{"formula": "WMo3Te8", "sg": "Imm2", "case": "at 3 GPa", "xc": "DFT-r2SCAN", "remark": "doubtful", "electron band mass [m_e]": 0.45}
{"formula": "SnMoS4", "sg": "P-6m2, #187", "xc": "DFT (LDA)", "V/N [Å^3/atom]": 18.9}
{"formula": "YSc3InN5", "sg": "R3m, #160", "case": "[1-100]–[0001] shear strain: +2.25%", "xc": "DFT-PBEsol", "mean nearest-neighbor separation [angstrom]": 2.250, "minimum first-shell distance around In [angstrom]": 2.261, "largest In–ligand distance in the first coordination shell [angstrom]": 2.355}
{"formula": "high quartz (silicon(IV) oxide)", "case": "-0.5% uniaxial deformation along [0001]", "experimental value": "unstrained SiO2 (P42/mnm): highest zone-centre phonon = 966.2 cm⁻¹ (Raman)", "xc": "CHGNet 0.3.0 (machine-learned potential)", "remark": "without LO-TO splitting", "highest optical phonon frequency at Γ [cm⁻¹]": 1135}
{"formula": "InAl3P2As2", "sg": "Pmm2, #25", "case": "-1.6% uniaxial deformation along [100]", "xc": "GLLB-SC", "electron band mass [m_e]": 0.32}
{"formula": "MoReS4", "sg": "P-6m2, #187", "xc": "DFT-PBE", "average DOS within approximately ±0.2 eV of the Fermi level [states/eV per atom]": 0.605}
{"formula": "nickel monoselenide", "sg": "P4/nmm, #129", "xc": "r²SCAN+rVV10", "calculated Eg [eV]": 0.00}
{"formula": "FeNiO3", "sg": "R-3", "case": "+2% biaxial strain in the (10-10) plane", "xc": "PET-OMat-S (machine-learned potential)", "V/N [Å^3/atom]": 10.4}
{"formula": "MoSiC2", "sg": "P63mc, #186", "case": "P3m1 configuration, 50% heteroatomic pairs", "xc": "PET-MAD-S 1.6 (machine-learned potential)", "relative energy taking the P3m1 atomic ordering with 25% unlike-species pairs as zero [meV/atom]": 117.0}
{"formula": "ZrCo6Ge3Si3", "sg": "P-6m2, #187", "xc": "MS2", "average DOS within approximately ±0.4 eV of the Fermi level [states/eV per atom]": 0.471}
{"formula": "MoWSe4", "sg": "P-3m1, #164", "case": "+1.2% uniaxial deformation along [11-20]", "xc": "MACE-MPA-0+D3(BJ) (machine-learned potential)", "V/N [Å^3/atom]": 20.6}
{"formula": "GeSn2N4", "sg": "Pm, #6", "xc": "DFT-PBEsol", "remark": "doubtful", "mh* (harmonic average over directions) [m_e]": 1.868}
{"formula": "Ba2PbTiO6", "sg": "Fm-3m, #225", "xc": "DFT-PBE", "calculated Eg [eV]": 1.60}
{"formula": "BaAl2ZrO6", "sg": "R32, #155", "xc": "DFT (LDA)", "mh* (harmonic average over directions) [m_e]": 1.045}
{"formula": "BaSrZr2O6", "sg": "Pmm2, #25", "case": "ε_biax = +1.5% in the (001) plane, all other strains zero", "xc": "rigid-ion Morse (force field)", "remark": "doubtful", "elastic strain energy [meV/atom]": 8.927, "mean biaxial stress (tension positive) [GPa]": 6.240}
{"formula": "L11 PtCu", "sg": "R-3m, #166", "case": "(0001) biaxial strain, ε = +1%", "xc": "DFT (LDA)", "mean carrier speed at the Fermi energy [10⁵ m/s]": 7.329, "elastic strain energy [meV/atom]": 3.095, "mean biaxial stress (tension positive) [GPa]": 4.201}